Calculated properties

| Formula | Space group | System | Theory | Remark | Result | experimental value |
|---|---|---|---|---|---|---|
| MgIn2Ga | I-4m2, tetragonal | - | DFT-r2SCAN | - | volume 22.3 Å³/atom | - |
| Ca2CoTeO6 | P21/c, monoclinic | - | SevenNet-0 (machine-learned potential) | without LO-TO splitting | top optical phonon 649 cm-1 | highest zone-centre phonon 725 cm⁻¹ (powder, 295 K, unpolarised Raman scattering) |
| pyrochlore Gd2Sn2O7 | - | Cl-for-O substitution (next to 4 Gd), 1/28 substitution | DFT-HSE06 | doubtful: the k-mesh, or the interpolation on it, may be too coarse | calculated widest gap near the Fermi level 3.874 eV | undoped Gd2Sn2O7 (Fd-3m): band gap 4.9 eV (experimental value quoted from Pei et al.) |
| Pt4InP | P4/mmm | neutral P vacancy, 24-atom cell, from the pure elements | DFT-PBEsol | - | defect formation energy 3.21 eV | - |
| kesterite Cu2ZnGeS4 | I-4 | Sc substituting for Cu (site 1 of 2), 1 in 8 | DFT-r2SCAN | doubtful: the moment doesn't fit the electron count, so bands are partly filled on this k-mesh | net spin moment of the cell 0.518 μB; largest spin moment on one atom 0.191 μB | - |
| K2WCl4Br2 | I4/m, tetragonal | Nb-for-W substitution, 1/4 substitution | DFT-r2SCAN | doubtful: the cells may be in different spin or electronic states, so their differences needn't come from the stated change | density of states within about 0.4 eV of the Fermi level 0.788 states/eV per atom | - |
| Pd3AuIn | Cmcm | - | PET-OMat-S (machine-learned potential) | - | shear modulus (Hill average) 30.66 GPa; Young's modulus (Hill average) 85.14 GPa; Poisson's ratio (Hill average) 0.388; longitudinal speed of sound in a polycrystal 3.719 km/s; transverse speed of sound in a polycrystal 1.589 km/s; elastic Debye temperature 206.9 K | - |
| orthorhombic perovskite LaGaO3 | - | Sr-for-La substitution, 1/8 substitution | DFT-PBEsol | doubtful: the moment doesn't fit the electron count, so bands are partly filled on this k-mesh | net spin moment of the cell 0.575 μB; largest spin moment on one atom 0.036 μB | - |
| (11-20)-oriented LaNiO6I surface | P312, trigonal | film 10.4 angstroms in thickness | DFT-HSE06 | - | electron affinity 5.07 eV | - |
| Pd8Al2Sb | C2/m | (100) surface, 13.2 Å film | DFT-r2SCAN | - | surface energy 1.63 J/m2 | - |
| AlB2-type TiB2 | - | Ca-for-Ti substitution, 1/8 substitution | MS0 | doubtful: it includes the strain energy of another functional's geometry | substitution energy 4.27 eV | - |
| (010)-oriented MgHg2Te3 surface | Imm2, orthorhombic | film 13.8 angstroms in thickness | DFT (LDA) | - | electron affinity 4.69 eV | - |